DFT (LDA) run on SiSe2 (space group P6222) finished: computed band gap = 0.94 eV; vs experiment: SiSe2 (phase not stated): band gap 2.4 eV
PET-OMat-S (machine-learned potential) run on Sn (space group Pm-3m) finished: volume = 29.4 Å³ per atom; vs experiment: Sn (I41/amd): volume 27.06 Å³/atom (298 K, diffraction)
DFT (PBEsol) run on ordered HgSe0.8Te0.2 (space group I-4m2), +0.5% uniaxial strain along [100] finished: lattice constant c = 30.77 Å, density = 7.971 g/cm³, mean distance to the nearest neighbour = 2.683 Å, shortest distance from Se to its first shell of neighbours = 2.668 Å, longest distance from Se to its first shell of neighbours = 2.677 Å, mean transverse strain = -0.186 %
DFT (PBEsol) run on CuNbO3 (space group R-3c) finished: volume = 10.9 Å³ per atom; vs experiment: CuNbO3 (C2/m): volume 13.54 Å³/atom (diffraction)
PBE+D3(BJ) run on MoVS3Se (space group P3m1), -2.4% biaxial strain in the (0001) plane finished: volume = 16.7 Å³ per atom
DFT (PBE) run on InGaNSb (space group R3m) finished: formation energy = 0.16 eV per atom
TPSS run on RuPdNiSi6 (space group I4mm) finished: density of states within about 0.2 eV of the Fermi level = 0.295 states/eV per atom
rev-vdW-DF2 run on SnPtS2Se2 (space group P3m1) finished: computed smallest direct gap = 1.106 eV
PET-OMat-S (machine-learned potential) run on CdNiTe2 (space group R-3m) finished: lowest optical phonon at the zone centre (negative if imaginary) = 59.02 cm⁻¹
LAK run on InS (space group P63/mmc) finished: density of states within about 0.2 eV of the Fermi level = 0.324 states/eV per atom, mean Fermi velocity = 6.702 10⁵ m/s
hybrid DFT (HSE06) run on WTiTe4, two-dimensional (2D) nanosheet finished: computed band gap = 0.00 eV
DFT (PBE) run on ErMo2Fe10 (space group Immm) finished: lattice constant a = 4.715 Å, lattice constant b = 8.490 Å, lattice constant c = 8.548 Å
DFT (PBE) run on MnCuCd2 (space group P4/mmm) finished: volume = 17.2 Å³ per atom
PET-MAD-S 1.6 (machine-learned potential) run on ordered Sn0.25Si0.75 (space group P3m1), +3.6% uniaxial strain along [1-100] finished: energy relative to the unstrained cell = 9.814 meV/atom, uniaxial stress, positive in tension = 3.795 GPa
RPBE run on Ruddlesden-Popper Sr2ZrO4 (space group I4/mmm), +2.4% biaxial strain in the (001) plane, other dimensions held finished: hole mass (harmonic mean over directions) = 1.604 m_e, energy relative to the unstrained cell = 13.02 meV/atom, mean in-plane stress, positive in tension = 5.344 GPa
DFT (PBEsol) run on BaPI (space group Cc) finished: lowest optical phonon at the zone centre (negative if imaginary) = 36.97 cm⁻¹
DFT (PBE) run on BiP (space group P63mc) (remark: doubtful: so small a gap may close between the k-points) finished: computed band gap = 0.09 eV
SevenNet-l3i5 (machine-learned potential) run on bromargyrite (AgBr), at 4 GPa finished: volume = 23.1 Å³ per atom; vs experiment: AgBr (Fm-3m) at ambient pressure: volume 24.07 Å³/atom (diffraction)
DFT (LDA) run on ordered W0.5Mo0.5S2 (space group P-6m2) finished: elastic constant C33 = 67.86 GPa, elastic constant C44 = 27.27 GPa, Poisson's ratio (Hill average) = 0.193
rev-vdW-DF2 run on ordered Sn0.75Ge0.25O (space group Cm), at 8 GPa finished: hole mass (harmonic mean over directions) = 1.028 m_e
DFT (PBE) run on HfTiSi4 (space group Amm2), -1.5% biaxial strain in the (010) plane, other dimensions held finished: mean distance to the nearest neighbour = 2.517 Å, shortest distance from Si to its first shell of neighbours = 2.392 Å, longest distance from Si to its first shell of neighbours = 2.778 Å
DFT (PBEsol) run on C3Si (space group P-4m2) finished: shear modulus (Hill average) = 263.9 GPa, Young's modulus (Hill average) = 607.1 GPa, elastic constant C11 = 655.4 GPa, elastic constant C12 = 25.28 GPa, elastic constant C13 = 143.5 GPa
PET-OMAD-S (machine-learned potential) run on CdAs2 (space group I4122), +1% biaxial strain in the (001) plane finished: volume = 25.1 Å³ per atom
PET-OMat-S (machine-learned potential) run on GdYPt2Pb2 (space group R3m) finished: lowest optical phonon at the zone centre (negative if imaginary) = 40.81 cm⁻¹